First-principles data

Na2O (disodium oxide) [Pn-3m], at 2 gigapascals / DFT (LDA) (remark: doubtful) / m_h* (harmonic average over directions) 0.767 m₀
Al4CuRu [P4/mmm] / PET-OMAD-S (machine-learned potential) / minimum optical phonon frequency ω_min at the Γ point (imaginary modes negative) 113.0 cm⁻¹
AlGa3O6 [Cm] / DFT-PBE (remark: doubtful: it includes the strain energy of another functional's geometry) / E_form -2.07 eV per atom
Br5CsPbSn [Fmmm], in the unit cell of CsPbSnCl5 / DFT (LDA) / computed energy gap 2.45 eV
NiRu3Si4 [Pm] / LDA (VWN) / D(E) averaged from about 0.2 eV below to about 0.2 eV above E_F 0.417 states/eV per atom
Hf3V2Se8Te2 [P3m1] / PBE+D3(BJ) / total magnetic moment per atom 0.15 μB per atom
MgFeSn2H6 [Amm2] / DFT-PBEsol / computed energy gap 0.00 eV
PbSeSn2Te2 [P3m1] / DFT-r2SCAN / ρ_calc 6.865 g/cm³ / lattice constant a 4.458 Å / mean distance between the lead site and the 6 closest atoms 3.181 Å
Al2NbO8Ta [I-4] / SevenNet-l3i5 (machine-learned potential) / volume 9.9 Å^3/atom
K4Au6S5 [P31m] / PET-OMat-S (machine-learned potential) (remark: without LO-TO splitting) / highest Γ-point phonon frequency 346 cm⁻¹
SnGeSeTe [Pmn21] / DFT (LDA) (remark: doubtful: the gap is so narrow that the bands may be inverted) / electron effective mass m* 0.23 m₀
rock-salt zinc telluride / DFT-PBEsol / elastic stiffness c44 17.80 GPa / polycrystalline Poisson's ratio ν (Hill average) 0.339 / longitudinal sound velocity v_l (polycrystalline) 3.676 km/s / polycrystalline transverse sound velocity 1.813 km/s / θ_D^el 214.3 K; vs experiment: ZnTe (F-43m): Poisson's ratio = 0.3, longitudinal speed of sound = 3.8 km/s (298 K); ZnTe (zincblende, F-43m): Debye temperature = 223 K (from elastic constants, low-temperature limit)
ScNbO4 (scandium niobate) [P-4m2], at 9 gigapascals / rSCAN / volume 10.1 Å^3/atom
Pb5S5Se2Sn2 [R3m] / PET-OMAD-S (machine-learned potential) / E_form -0.52 eV per atom
Mg5S4Se [Imm2] / SevenNet-0+D3(BJ) (machine-learned potential) (remark: without LO-TO splitting) / highest Γ-point phonon frequency 352 cm⁻¹
Pb3ZrNb2O9 [P4mm], +1.6% uniaxial strain along [001] / DFT-PBEsol / lattice constant a 4.061 Å / c-axis length 12.49 Å / ρ_calc 8.405 g/cm³ / average nearest-neighbor distance ⟨d_NN⟩ 2.146 Å / shortest center-to-vertex distance in the O coordination polyhedron 1.967 Å / maximum distance from O to its first-shell neighbors 2.267 Å
AlAs3Ga2 [P3m1] / rSCAN / computed direct gap E_g,dir 1.127 eV
HfC (hafnium monocarbide) [Fm-3m], in the unit cell of NbC / DFT-PBEsol (remark: without LO-TO splitting) / highest Γ-point phonon frequency 544 cm⁻¹
rock-salt magnesium telluride / PW91 / volume 27.1 Å^3/atom; vs experiment: MgTe (P63mc): volume = 33.00 Å³/atom (diffraction)
GeSiTa [I4mm] / DFT-PBEsol / volume 15.1 Å^3/atom
YSeH [P-6m2], +1% biaxial strain in the (0001) plane / PBE0@PBE / computed direct gap E_g,dir 3.455 eV
GaO3Sc [Cm], in the unit cell of ScAlO3 / DFT-PBEsol / average nearest-neighbor distance ⟨d_NN⟩ 1.901 Å / mean first-shell distance at the Ga site 1.946 Å
MoNbTe4 [P-6m2] / rev-vdW-DF2 / volume 25.9 Å^3/atom
bcc Fe [Im-3m] / PET-OMat-S (machine-learned potential) / volume 11.4 Å^3/atom; vs experiment: volume = 11.78 Å³/atom (diffraction)